Computed values

Within WC, NaAgIBr [R3m] is found to have a heat of formation of -0.92 eV/atom.
RuH3 (ruthenium hydride) [R-3c] (at 12 GPa) was studied in PBE, where its mass density equals 8.301 g/cc, its average nearest-neighbor distance equals 1.784 angstrom, its minimum first-shell distance around Ru equals 1.938 angstrom, its maximum distance from Ru to its first-shell neighbors equals 1.938 angstrom and its volume strain εV equals -19.65 %.
Within SevenNet-0 (machine-learned potential), GeSiCSn [P3m1] (at 4 GPa) (remark: doubtful: it relaxed to a cell whose proportions differ from the given one's by over 8%) is found to have a volume per atom of 17.5 Å^3/atom.
MgZn2Se3 (magnesium zinc selenide) [P3m1] was studied in PBE, where its hole effective mass mh* harmonically averaged over directions equals 0.349 m_e, its GH equals 21.42 GPa, its Hill Young's modulus EH equals 56.48 GPa, its C11 equals 82.18 GPa and its C12 equals 39.41 GPa.
LiAg3Cl2Br2 [P4mm] was studied in PBE, where its lattice parameter along the a axis equals 4.021 angstrom, its lattice constant c equals 11.36 angstrom, its mass density equals 5.077 g/cc, its average nearest-neighbor distance equals 2.694 angstrom, its minimum first-shell distance around Cl equals 2.453 angstrom and its maximum distance from Cl to its first-shell neighbors equals 2.846 angstrom.
Within MACE-MPA-0 (machine-learned potential), YIn3O6 (yttrium indium oxide) [R3] is found to have a volume per atom of 13.7 Å^3/atom.
alpha-GaPO4 [P3121] was studied in PBE0@PBE, where its theoretical Eg^dir equals 7.699 eV. When it is measured, the band gap is 7.1 eV.
ZrNiGe2 (zirconium nickel germanide) [Pmn21] (+2% biaxial strain in the (010) plane) was studied in rSCAN, where its density of states within about 0.2 eV of the Fermi energy equals 0.417 states/eV per atom, its energy difference ΔE with respect to the unstrained lattice equals 7.670 meV atom⁻¹ and its avg. in-plane stress (+ = tension) equals 3.693 GPa.